SnGe3O8 (C2/m), neutral O interstitial, 36-atom cell, from the pure elements; PBEsol; E_f 2.9 eV
(0001) rhombohedral TiMo4 surface (R-3m), film thickness 13.6 Å; HSE06 (remark: doubtful: it includes the strain energy of another functional's geometry); surface energy 3.1 J/m²
Zr4RhCo (I422); MS-B86bl; electronic DOS in a window of about ±0.4 eV centered on the Fermi energy 1.165 states/eV per atom
(11-20) trigonal RbSnInCl6 surface (P312), film thickness 7.0 Å; HSE06; computed bandgap 4.6 eV
(10-10) hexagonal Ca3NiAl3Si2 surface (P-62m), film thickness 5.9 Å; HSE06; computed bandgap 0.0 eV
MgBiO3 (R-3), (11-20) surface, 5.6 Å film; r2SCAN; valence band maximum below the vacuum level 6.7 eV
CsCl-type IrAl; revTPSS; electronic DOS in a window of about ±0.4 eV centered on the Fermi energy 0.351 states/eV per atom
(110) orthorhombic Ga2AlN3 surface (C2221), film thickness 8.5 Å; HSE06; computed E_g^dir 0.755 eV [measured: Ga2AlN3 (alloy, P63mc): band gap = 4.09 eV (film, photoluminescence peak)]
LaRh6Sn4 (P-6m2), In substituting for Sn (9-fold site), 1 in 12; PET-MAD-S 1.6 (machine-learned potential); substitution energy 0.9 eV
ScTi3In3 (P63/m), (0001) surface, 7.0 Å film; r2SCAN+SOC (remark: doubtful: it includes the strain energy of another functional's geometry); surface energy 1.3 J/m²
tetragonal Hg2Zn2Se3Te (P-4m2), neutral F interstitial (F_i), vs. pure elements, 32 atoms/cell; LDA (remark: doubtful: it includes the strain energy of another functional's geometry); E_f -2.1 eV
Sn2Te5 (C2/m); r2SCAN; average volume per atom 37 Å3/atom
Li2Mg2BiAs (P-4m2), Cd substituting for Mg, 1 in 8; vdW-DF3-opt2 (remark: doubtful: it includes the strain energy of another functional's geometry); substitution energy 0.8 eV
(111) cubic Mn3Ir surface (Pm-3m), film thickness 6.2 Å; PBEsol (remark: doubtful: the cells may be in different spin or electronic states, so their differences needn't come from the stated change); magnetic moment 0.5 μB/atom
trigonal KCaSbI6 (P312); HSE06; cell length a 7.935 Å; unit-cell parameter c 7.781 Å; ρ 3.767 g cm⁻³; average nearest-neighbor distance 3.102 Å; shortest interatomic distance 3.026 Å
NaMoF6 (Fm-3m), (001) surface, 4.2 Å film; r2SCAN; EA 5.2 eV